SevenNet-0 (machine-learned potential) predicts that YSc2GaN4 in Pm has a lowest optical phonon at the zone centre (negative if imaginary) of 89.18 cm⁻¹.

r2SCAN meta-GGA predicts that SrCu2O2 in #141 ([001] axis strained uniaxially by +2%) has a lowest optical phonon at the zone centre (negative if imaginary) of 49.89 cm⁻¹, a mean lattice thermal conductivity at 300 K of 3.301 W/(m K), a lattice thermal conductivity across the c axis at 300 K of 3.267 W/(m K), a lattice thermal conductivity along the c axis at 300 K of 3.369 W/(m K) and a mean lattice thermal conductivity at 300 K with a single isotope of each element of 3.318 W/(m K).

HSE06+D3 gives ScHAt2 in P63/mmc (on the lattice of YHAt2) (remark: without LO-TO splitting) a highest zone-center phonon frequency of 860 cm⁻¹.

DFT-LDA gives Mg2Y3Sc in P4/mmm (+3% uniaxial strain along [100]) a density of states within about 0.2 eV of the Fermi level of 1.402 states/eV per atom, an energy relative to the unstrained cell of 1.934 meV/atom and a uniaxial stress, positive in tension of 0.771 GPa.

DFT (PBEsol) gives KNaMgSiS4 in I222 a volume of 21.4 Å³ per atom.

r2SCAN meta-GGA gives In3AlPAs3 in Cm a lowest optical phonon at the zone centre (negative if imaginary) of 50.40 cm⁻¹.

SevenNet-0 (machine-learned potential) gives PtCuAl2 in #8 a volume of 14.3 Å³ per atom.

r2SCAN meta-GGA gives BaSrY4O8 in #216 a mean electron effective mass of 0.47 electron masses.

PBEsol+SOC gives Ni4Ag in #166 a net magnetic moment of 0.46 μB per atom.

optB88-vdW predicts that Ba6ZrSe8 in #225 has a hole mass (harmonic mean over directions) of 0.582 m_e.

r2SCAN meta-GGA gives Na2SeS in #186 a computed band gap of 1.14 eV.

HSE06 hybrid DFT predicts that Zn4TaNbN6 in #5 has a computed smallest direct gap of 3.015 eV, a hole mass (harmonic mean over directions) of 0.694 m_e, a shear modulus (Hill average) of 61.50 GPa, a Young's modulus (Hill average) of 164.1 GPa, a Poisson's ratio (Hill average) of 0.334 and a longitudinal speed of sound in a polycrystal of 5.988 km/s.

DFT (PBEsol) predicts that HgMg3TeSe3 in #38 has a bulk modulus of 45 GPa.

DFT (PBEsol) predicts that Pb3SnSeTe3 in P4/mmm (+2% biaxial strain in the (001) plane) has a volume of 32.9 Å³ per atom.

MGGAC predicts that K2CaSn2S4 in #12 has a hole mass (harmonic mean over directions) of 0.904 m_e.

DFT-LDA gives In3Al2N5 in #119 a volume of 12.9 Å³ per atom.

r2SCAN meta-GGA predicts that Nb3Au in Pm-3n has a density of 11.14 g/cm³, a mean distance to the nearest neighbour of 2.684 Å, a lattice constant a of 5.214 Å and a mean distance from the Au site to its 12 nearest neighbours of 2.915 Å. Measurements on it find a = 5.203 Å (W3O type (cP8), polycrystal, X-ray diffraction).

r2SCAN+SOC predicts that BaLaZn2In2 in #164 has a density of states within about 0.4 eV of the Fermi level of 0.421 states/eV per atom.

r2SCAN meta-GGA predicts that Co3NiMn4 in #229 has a lowest optical phonon at the zone centre (negative if imaginary) of 174.3 cm⁻¹.

rVV10 predicts that NaSnI3 in #36 has a lowest optical phonon at the zone centre (negative if imaginary) of 24.36 cm⁻¹.

HSE06 hybrid DFT gives ZrAuCd2 in #123 a lowest optical phonon at the zone centre (negative if imaginary) of 62.15 cm⁻¹.

DFT (PBEsol) predicts that CuHg2AlS4 in I-4 has a bulk modulus of 73 GPa.

DFT (PBEsol) predicts that BaAl2O4 in P6322 (+1.5% uniaxial strain along [1-100]) has a volume of 14.9 Å³ per atom. Experiment gives unstrained BaAl2O4 (P6322) a volume of 14.88 Å³/atom (diffraction).

EAM (force field) gives Co3Pt in Pm-3m a lowest optical phonon at the zone centre (negative if imaginary) of 150.4 cm⁻¹.

DFT-LDA predicts that SnGe5S2Te4 in #8 ([100] axis strained uniaxially by -2%) (remark: doubtful: the cells may differ in a second way, such as a distortion that only some of them made, so their differences needn't come from the stated change) has a computed smallest direct gap of 0.221 eV.

r2SCAN meta-GGA gives Cu4Zr2Se3S3 in Cm (-4.5% biaxial strain in the (001) plane, other dimensions held) (remark: without LO-TO splitting) a highest zone-center phonon frequency of 366 cm⁻¹.

r2SCAN meta-GGA gives Zr2GeSi2 in C2/c a resistivity at 300 K of 66.7 μΩ cm.

optB88-vdW predicts that RbNaZrF6 in #149 has a computed band gap of 7.16 eV.

DFT (PBEsol) gives Zr2CoGe in #11 a bulk modulus of 145 GPa.

PET-OMat-S (machine-learned potential) gives Pd8Te in #139 (uniaxial strain ∥ [001]: +2%, transverse dimensions constant) a lowest optical phonon at the zone centre (negative if imaginary) of 45.27 cm⁻¹.

HSE06 hybrid DFT gives In2Al3P5 in #119 a computed band gap of 2.28 eV.

r2SCAN meta-GGA gives NaO in C2/m a density of 2.396 g/cm³, a mean distance to the nearest neighbour of 1.915 Å, a lattice constant a of 6.476 Å, a lattice constant b of 4.178 Å, a lattice constant c of 4.376 Å and a β of the conventional cell of 114.1 °. When NaO (hexagonal, P-62m) is measured, the density is 2.6 g/cm³.